Computed values

crystal	symmetry	system	theory	result	experiment
YCoSi	P4/nmm	-	PBEsol	density of states within about 0.2 eV of the Fermi level 0.953 states/eV per atom; spin polarisation near the Fermi level 8.44 %; shear modulus (Hill average) 54.29 GPa; Young's modulus (Hill average) 138.2 GPa; elastic constant C11 190.2 GPa; elastic constant C12 52.22 GPa	-
SrCu3Zn2	P6/mmm	in the unit cell of SrRh3Zn2	HISS	density of states within about 0.2 eV of the Fermi level 0.281 states/eV per atom	-
Nb5Ru	P4/mmm	-0.8% uniaxial strain along [100]	LDA	density of states within about 0.2 eV of the Fermi level 0.792 states/eV per atom	-
L12 Mn3Ge	Pm-3m	uniaxially strained by -1.2% along [001]	HSE06	density of states within about 0.2 eV of the Fermi level 0.579 states/eV per atom; spin polarisation near the Fermi level -54.42 %; largest spin moment on one atom 4.329 μB	unstrained Mn3Ge (Pm-3m): ordered moment 0.87 μB (powder, for Mn, saturation magnetisation per Mn)